According to r2SCAN, InSb2Te4 in R-3m, #166 has an electron mean free path–resistivity product λρ_0 of 34.5 10⁻¹⁶ Ω m², a resistivity × electron MFP, best axis of 30.6 10⁻¹⁶ Ω m², a product of bulk resistivity and mean free path along the least favourable axis of 46.4 10⁻¹⁶ Ω m² and a current spin polarization P (majority minus minority) of 0.00 %. According to r²SCAN+rVV10, Cu3AsSe4 in I-42m, #121 has an ωp,min over all directions of 1.73 eV, a highest Drude plasma frequency along any direction of 1.97 eV, a plasma energy along the a direction of 1.97 eV, a plasma frequency along the b axis of 1.97 eV, a c-axis plasma energy ħω_p of 1.73 eV and an rms electron velocity at the Fermi level of 3.60 10⁵ m/s. At the r2SCAN level, MgDy4S7 in Cm, #8 shows a rigidity modulus of 40 GPa and an E of 103 GPa. At the r2SCAN level, potassium tetrasilicate wadeite shows a mean atomic volume of 12 A^3/atom. Experimentally, it has a volume of 12.00 Å³/atom (diffraction). According to r²SCAN+U, quasi-harmonic to first order, murdochite-type Ni6MnO8 in Fm-3m has a directionally averaged coefficient of linear thermal expansion αL at 300 K from r2SCAN+U of 9.1 10⁻⁶/K, a mean αL (r²SCAN+U, 300–1000 K) of 10.6 10⁻⁶/K, an average Grüneisen parameter at 300 K (r2SCAN+U) of 1.47 and an αK_T at 300 K from r²SCAN+U of 4.88 MPa/K. According to r2SCAN, a double perovskite strontium copper tellurate(100) slab has a surface energy of 1.2 J/m^2. At the Boltzmann equation in r²SCAN level, ferroelectric lithium niobate in R3c, #161 shows a ratio of coherence conductivity κc to total lattice thermal conductivity κL at 300 K (BTE with the r2SCAN functional) of 10.15 %, a r2SCAN Boltzmann-transport lattice thermal conductivity anisotropy (highest/lowest direction) at 300 K of 1.34, a smallest principal value of the lattice thermal conductivity tensor at 300 K from the Boltzmann transport equation with r²SCAN of 4.12 W m-1 K-1, a mean relative spectral width of the phonon modes at 300 K from Boltzmann transport theory at the r²SCAN level of 3.00 %, an average lattice thermal conductivity at 300 K from the Boltzmann transport equation with r2SCAN of 4.58 W m-1 K-1 and an isotropically averaged lattice contribution to the thermal conductivity for a crystallite size of 50 nm at 300 K (DFT, r2SCAN) of 3.3 W m-1 K-1. Experiment gives it a thermal conductivity of 4.18 W/(m K). According to a photodiode's simulation (drift-diffusion, with HSE06's gap and AMSET on r²SCAN's bands), OsSbS in P21/c, #14 has a photodiode cut-off frequency of 1.94 GHz, a product of 3 dB bandwidth and QE of 1.94 GHz, a photodiode saturation current density of 188.6 A/cm² and a QE at 355 nm of 100 %. According to LDA, Ho4BS3 in R-3m, #166 has a K0 of 108 GPa. At the ensemble Monte Carlo (on r²SCAN's valleys corrected by HSE06) level, Ga2InN3 in Cmc21, #36 shows an electron velocity roll-off from the peak field Ep to 2E_p of 31 %, a peak electron drift velocity of 3.40 10⁷ cm/s, an applied field needed to bring electrons to 90% of their highest drift velocity of 93 kV/cm, an electron mobility parallel to the electric field (Monte Carlo) of 2500 cm² V⁻¹ s⁻¹, a field strength at which the electron drift velocity vd peaks of 140 kV/cm and an ensemble-averaged electron energy at a field strength of 300 kV/cm of 1.747 eV. At the AMSET without the carriers' screening of phonons (r²SCAN's bands fitted to HSE06's, with spin-orbit coupling) level, tin tungstate (SnWO4) in Pnna, #52 shows an AMSET-calculated electron mobility μe at 900 K of 1 cm² V⁻¹ s⁻¹, a (S²σ)_max (n-type, T = 900 K, AMSET) of 3.2 μW/(cm K²), a Seebeck coefficient calculated with AMSET at 900 K and an electron concentration of 10¹⁹ cm⁻³ of -509 μV K⁻¹, a zT_max (n-type, 900 K, assumed κ_lat) of 0.25, a μe (AMSET, 900 K, second-best axis) of 1 cm² V⁻¹ s⁻¹ and an inverse electron lifetime due to polar phonons in the impurity-free crystal at 900 K of 818.6 per ps. According to HSE06, Al2Te4O11 in P21/c, #14 has a theoretical Eg of 4.1 eV. According to r²SCAN with independent particles and HSE06's gap, at 589 nm, MnLaN3 in C2/m, #12 has a birefringence Δn at 589 nm for a photon energy below the direct gap of 1.528 and a sub-direct-gap refractive index n(589 nm) of 3.54. At the r²SCAN0 level, Y3KF10 in Fm-3m, #225 shows a net magnetic moment μ of 0.0 μB per atom. At the G0W0@r²SCAN level, ScGaN2 in Pmc21 shows a theoretical minimum direct gap minus fundamental gap from G0W0, excluding exciton binding of 0.03 eV. According to r2SCAN, the (21-30) surface of MnFeAl in P63/mmc (remark: perhaps lowered by a distortion) has a surface energy of 2.0 J/m^2. According to PBEsol, InCoSc2 in P4/mmm, #123 has a volumetric mass density of 6.01 g/cm^3, an energy above the convex hull of competing phases of 9 meV per atom and a density of states at the Fermi energy of 0.46 per eV per atom. At the r²SCAN+U level, CrYGeO5 in Pbam, #55 shows a largest atomic magnetic moment of 2.37 μB, a net magnetization of 0.00 T and an energetic preference for ferromagnetism over the lowest-lying alternative ordering of -38 meV per magnetic atom. According to r2SCAN, LaMg4O(BO3)3 in Cm has a net magnetic moment μ of 0.0 μB per atom. According to r²SCAN+rVV10, InCd2AgSe4 in Pmn21, #31 has a net magnetic moment μ of 0.0 μB per atom. At the r²SCAN+rVV10 level, BaSrCuSi in R3m shows a K0 of 22 GPa. According to r²SCAN with independent particles and HSE06's gap, at long wavelengths, Ga2MgGeN4 in I-42m, #121 (gap: HSE06, wavelength: 532, thickness: 500) has an index of refraction n(λ → ∞) at the independent-particle level of 2.18 and an IPA birefringence Δn(0) in the static limit of 0.017. At the r2SCAN level, GaFe5Ge2 in I4/mmm, #139 shows a r²SCAN fraction of the positive part of CTE(300 K) compensated by modes with γi < 0 of 0.00 %, a r2SCAN full-QHA average linear CTE at 300 K of 14.1 10⁻⁶/K and an E·⟨αL⟩² (⟨αL⟩ from r2SCAN at T = 300 K) of 26.5 J/(m³ K²). According to time-dependent LDA, IrSr2BaO5 in Immm, #71 has a position of the main maximum of −Im(1/ε) in TD-DFT of 30.9 eV.